First-principles data

Task: estimate the DFT (PBE) result for cubic BiKNa2F6 (space group Fm-3m, #225).
Answer: electron band mass 1.43 m0

Q: What does r2SCAN+rVV10 give for La2PdAuSi4 (space group Amm2) (remark: doubtful: it includes the strain energy of another functional's geometry)?
A: The formation enthalpy is -0.59 eV per atom.

Q: What does PW91 give for tetragonal NbHf3O8 (space group P-4m2, #115) (+2% biaxial strain in the (001) plane) (remark: doubtful: it includes the strain energy of another functional's geometry)?
A: The E_strain is 16.25 meV/atom.

Q: What does DFT (PBE) give for orthorhombic V2WHfO8 (space group Pmmm, #47)?
A: The near-Fermi-level density of states (DOS, window half-width ≈ 0.4 eV) is 0.503 states/eV per atom, the spin polarization near the Fermi level is 79.51 % and the largest local spin magnetic moment μ_spin is 1.711 μ_B.

Q: What does DFT (PBE) give for Ir?
A: The cell volume per atom is 14.5 Å³/atom.
Experimentally, it has a volume of 14.15 Å³/atom (diffraction).

Task: estimate the MACE-MPA-0 (machine-learned potential) result for Th2SbO2I (space group P4mm) (on the lattice of Th2AsO2I).
Answer: G_Hill 62.67 GPa, VRH Young's modulus 160.0 GPa, elastic constant C11 170.0 GPa, elastic constant C12 92.28 GPa, elastic constant C13 92.49 GPa and elastic constant C33 180.7 GPa

Q: What does revPBE give for rock salt ZrS (space group Fm-3m, #225)?
A: The near-Fermi-level density of states (DOS, window half-width ≈ 0.2 eV) is 0.671 states/eV per atom and the average Fermi velocity is 7.791 10⁵ m/s.

Task: estimate the PET-MAD-S 1.6 (machine-learned potential) result for IrCS4 (space group P21/c) (+0.75% uniaxial strain along [100]).
Answer: cell volume per atom 18.2 Å³/atom

Task: estimate the MACE-MPA-0 (machine-learned potential) result for tetragonal SnZnCu2Se4 (space group I-42m, #121) (at 6 GPa).
Answer: cell volume per atom 21.9 Å³/atom
As measured, SnZnCu2Se4 (I-42m) at ambient pressure has a volume of 22.93 Å³/atom (diffraction).

Q: What does DFT (PBE) give for CdHgMg2Se4 (space group Pmm2)?
A: The lowest zone-centre optic mode frequency (negative when imaginary) is 28.14 1/cm.

Q: What does DFT (PBE) give for beta-FeB (space group Pnma) (spins alternating (010) planes)?
A: The cell volume per atom is 8.0 Å³/atom.
Experimentally, FeB (Pnma) has a volume of 8.23 Å³/atom (300 K, diffraction).

Q: What does DFT-LDA give for cubic PdPtSi (space group F-43m, #216)?
A: The cell volume per atom is 14.8 Å³/atom.

Q: What does DFT (r2SCAN) give for rhombohedral CuAsSe2 (space group R3m, #160)?
A: The computed VBM–CBM gap is 0.31 eV.

Q: What does DFT-LDA give for trigonal ordered Na0.75Li0.25S (space group P-3m1, #164)?
A: The lowest zone-centre optic mode frequency (negative when imaginary) is 40.57 1/cm.

Q: What does WC give for tetragonal Sn (space group P4/nmm, #129)?
A: The near-Fermi-level density of states (DOS, window half-width ≈ 0.4 eV) is 0.556 states/eV per atom.

Task: estimate the DFT (PBEsol) result for CuAu-type Ga0.5In0.5As (+1% biaxial strain in the (001) plane) (remark: without LO-TO splitting).
Answer: highest optical phonon frequency at Γ 232 1/cm

Task: estimate the PBE+D3(BJ) result for W4SSe7 (space group Cm) (+3% uniaxial strain along [100]).
Answer: lattice parameter a 26.86 Å, b-axis length 3.261 Å, length of lattice vector c 5.648 Å, calculated density 9.108 g/cc, mean distance to the closest neighbouring atom 2.505 Å and min. Se–1NN distance 2.533 Å

Task: estimate the DFT (PBE) result for YFe8CoGe2 (space group I41/amd).
Answer: net magnetic moment μ 1.50 μB/atom

Q: What does DFT (r2SCAN) give for C49 TiGe2 (remark: doubtful)?
A: The density of states at the Fermi level is 0.255 states/eV per atom.

Task: estimate the DFT (r2SCAN) result for hexagonal BN (space group P-6m2, #187) (+4.5% biaxial strain in the (0001) plane).
Answer: computed Eg^dir 4.718 eV
Experiment gives BN (hexagonal (layered), P63/mmc) a smallest direct gap of 6.42 eV (film, 300 K, photocurrent excitation spectroscopy).

Task: estimate the MACE-MPA-0 (machine-learned potential) result for tetragonal Fe3Co (space group P4/mmm, #123).
Answer: lowest zone-centre optic mode frequency (negative when imaginary) 174.8 1/cm

Task: estimate the DFT (PBE) result for MgDy4Ni (space group F-43m).
Answer: formation enthalpy -0.21 eV per atom

Task: estimate the DFT-LDA result for monoclinic SnCO4 (space group Cc, #9).
Answer: computed VBM–CBM gap 1.46 eV

Q: What does DFT-LDA give for monoclinic V2NbTaN4 (space group Pm, #6) (+1.5% uniaxial strain along [100])?
A: The computed VBM–CBM gap is 0.00 eV.

Task: estimate the DFT (PBEsol) result for tetragonal ordered Al0.5Ga0.5P (space group P-4m2, #115) (remark: doubtful).
Answer: electron band mass 0.42 m0

Q: What does MACE-MPA-0 (machine-learned potential) give for cubic Ag2YTm (space group Fm-3m, #225)?
A: The cell volume per atom is 23.8 Å³/atom.

Q: What does MACE-MPA-0 (machine-learned potential) give for rhombohedral Ga3AlCdMgSe8 (space group R3m, #160)?
A: The G_Hill is 19.84 GPa, the VRH Young's modulus is 53.63 GPa, the elastic constant C11 is 99.77 GPa, the elastic constant C12 is 46.37 GPa, the elastic constant C13 is 36.13 GPa and the elastic constant C33 is 105.9 GPa.

Q: What does MACE-MPA-0 (machine-learned potential) give for cubic NiSi2 (space group Fm-3m, #225)?
A: The bulk modulus is 164 GPa.

Q: What does PET-OMat-S (machine-learned potential) give for rhombohedral Ga5N4As (space group R3m, #160)?
A: The bulk modulus is 124 GPa.

Task: estimate the RPBE result for tetragonal Fe2CaBaO6 (space group P4/mmm, #123) (spins ferromagnetic) (remark: doubtful).
Answer: near-Fermi-level density of states (DOS, window half-width ≈ 0.2 eV) 0.206 states/eV per atom and spin polarization near the Fermi level -24.65 %

Task: estimate the DFT (PBE) result for monoclinic MoVTi2N4 (space group Cm, #8) (+1.2% biaxial strain in the (010) plane).
Answer: first-shell V bond distance (max.) 2.268 Å and (010) out-of-plane strain -0.796 %

Q: What does DFT (PBE) give for cubic BiSb (space group F-43m, #216)?
A: The cell volume per atom is 45.6 Å³/atom.